In the lab, Bi2O3 (β, tetragonal, P-421c) shows a band gap of 2.58 eV. With HSE06 hybrid DFT, we obtain for alpha-bismuth(III) oxide a calculated smallest direct band-gap energy E$_{g}$,dir of 3.70 eV.
In the lab, CuInSe2 (I-42d) shows a band gap of 1.0 eV. With HSE06 with spin-orbit coupling, we obtain for α-copper indium diselenide (single point on the r2SCAN geometry) a calculated smallest direct band-gap energy E$_{g}$,dir of 0.67 eV.
Calculations on Hg$_{7}$InS$_{6}$Cl$_{5}$ (space group P$\bar{1}$) with r2SCANh yield a calculated smallest direct band-gap energy E$_{g}$,dir of 2.51 eV.
With HSE06 hybrid DFT, we obtain for SmBiW$_{2}$O$_{9}$ (space group Pnma) (remark: 4f levels left out) a calculated smallest direct band-gap energy E$_{g}$,dir of 4.49 eV.
Calculations on cesium arsenide (Cs$_{3}$As) (space group P6$_{3}$cm) (r2SCAN+rVV10 optimized structure) with G₀W₀@HSE06 yield a calculated smallest direct band-gap energy E$_{g}$,dir of 1.08 eV.
Calculations on CsBiGeS4 (space group P21/c) with r2SCANh yield a calculated smallest direct band-gap energy E$_{g}$,dir of 3.00 eV.
Calculations on Na$_{3}$Sn$_{2}$ClF$_{6}$ (space group R$\bar{3}$c) (single point on the r2SCAN geometry) with G₀W₀@r2SCAN yield a calculated smallest direct band-gap energy E$_{g}$,dir of 5.97 eV.
As measured, K2Ti6O13 (C2/m) has a band gap of 3.5 eV (powder). With B3LYP, we obtain for jeppeite (potassium hexatitanate) (single point on the r2SCAN geometry) a calculated smallest direct band-gap energy E$_{g}$,dir of 4.82 eV.
When Cu2MgSiS4 (Pmn21) is measured, the band gap is 3.2 eV (orthorhombic). With an optimally tuned hybrid with spin-orbit coupling, we obtain for Cu2MgSiS4 (space group Pmn21) (on the r2SCAN structure) a calculated smallest direct band-gap energy E$_{g}$,dir of 3.44 eV.
In the lab, AgCl (Fm-3m) shows a smallest direct gap of 5.1 eV (roughly, at an unstated temperature, from the absorption edge). Calculations on rocksalt silver chloride (space group Fm$\bar{3}$m) (single point on the r2SCAN geometry) with TASK yield a calculated smallest direct band-gap energy E$_{g}$,dir of 4.67 eV.
Calculations on Na3AlF6 (space group P21/c) with B3LYP yield a calculated smallest direct band-gap energy E$_{g}$,dir of 9.35 eV.
Experimentally, Pb7Bi4Se13 (C2/m) has a band gap of 0.23 eV (diffuse reflectance). Calculations on Pb$_{7}$Bi$_{4}$Se$_{13}$ (space group C2/m) (r2SCAN+rVV10 optimized structure) with HSE06 hybrid DFT yield a calculated smallest direct band-gap energy E$_{g}$,dir of 0.95 eV.